Yb2SnGe2 (P4/mbm): calculated and measured properties

### Lattice constant c
| source | value | notes |
|---|---|---|
| DFT-r2SCAN | 4.283 Å | calculated |
| expt. | 4.353 Å | single crystal, single-crystal XRD |

### Lattice constant a
| source | value | notes |
|---|---|---|
| DFT-r2SCAN | 7.349 Å | calculated |
| expt. | 7.403 Å | single crystal, single-crystal XRD |